Calculated properties

HISS predicts that RhGaS (Pmn21) (+2% uniaxial strain along [010]) has a theoretical band gap of 1.04 eV.

As measured, unstrained MgSe (zinc blende, F-43m) has a band gap of 4.05 eV (300 K). DFT-PBEsol predicts that zinc blende MgSe (+1.6% (001) biaxial strain, out-of-plane dimension fixed) has a theoretical band gap of 2.36 eV.

SOGGA predicts that tetragonal SrCa$_3$Au$_2$Sb$_2$ (P-4m2) has a theoretical band gap of 0.16 eV.

TM gives orthorhombic Na$_2$GeBr$_4$ (Cmmm) a theoretical band gap of 2.85 eV.

optB88-vdW predicts that trigonal SnSi$_{11}$ (P3m1) has a theoretical band gap of 0.00 eV.

hybrid DFT (HSE06) gives tetragonal HfTiAuCu (P4mm) a theoretical band gap of 0.00 eV.

hybrid DFT (HSE06) gives orthorhombic FePt$_3$B$_2$ (Fmm2) (cell parameters taken from FeNi$_3$B$_2$) a theoretical band gap of 0.00 eV.

Measurements on Cu2CdSnSe4 (I-42m) find a band gap of 0.94 eV (stannite, direct). TPSSh predicts that stannite Cu2CdSnSe4 (I-42m) has a theoretical band gap of 0.32 eV.

HISS+SOC gives hexagonal Ta$_4$Cr$_3$ (P6/mmm) (uniaxial strain ∥ [0001]: +3.6%) a theoretical band gap of 0.00 eV.

DD-r2SCANH gives cubic ScAlF$_6$ (Fm-3m) a theoretical band gap of 13.85 eV.

DFT-PBEsol gives SnSi3Ge3C (Cm) a theoretical band gap of 0.00 eV.

When unstrained HfSiO4 (amorphous) is measured, the band gap is 6.0 eV. HSEsol+SOC gives tetragonal HfSiO$_4$ (I4$_1$/a) (cell parameters taken from HfGeO$_4$) a theoretical band gap of 6.28 eV.

DD-r2SCANH predicts that cubic Mg$_6$NPSb$_2$ (Fm-3m) (cell parameters taken from Mg$_6$NPBi$_2$) has a theoretical band gap of 1.40 eV.

hybrid DFT (HSE06) predicts that monoclinic HgAsOSe (C2) has a theoretical band gap of 1.91 eV.

revTPSS gives tetragonal YCo$_2$P$_2$ (I4/mmm) (biaxially strained by -2.4% in the (100) plane) a theoretical band gap of 0.00 eV.

DFT (r2SCAN) gives ScRhPt2 (P4/mmm) (+2% uniaxial strain along [100]) a theoretical band gap of 0.00 eV.

HSEsol predicts that Sr2AlAu (Amm2) has a theoretical band gap of 0.00 eV.

HSE03 predicts that rhombohedral GeSc$_2$Te$_4$ (R3m) has a theoretical band gap of 0.00 eV.

hybrid DFT (HSE06) gives SnGe6Si (I-4) (+2% biaxial strain in the (001) plane) a theoretical band gap of 0.41 eV.

When GaAs (F-43m) is measured, the band gap is 1.42 eV (zincblende, 297 K, earlier measurement quoted from literature). PBEsol+D3 gives GaAs a theoretical band gap of 0.56 eV.

hybrid DFT (HSE06) gives hexagonal Sr$_2$NiAl$_2$Ga (P-6m2) a theoretical band gap of 0.00 eV.

rMS-RPBEl predicts that trigonal BiAgSeS (P3m1) has a theoretical band gap of 0.40 eV.

GW (G₀W₀@HSE06) predicts that monoclinic CsAlSe$_2$ (C2/c) has a theoretical band gap of 4.76 eV.

Experiment gives unstrained SiC (15R, R3m) a band gap of 3.05 eV (indirect, exciton gap). DFT-PBEsol predicts that 15R-SiC (R3m) (biaxially strained by +0.8% in the (11-20) plane) has a theoretical band gap of 1.76 eV.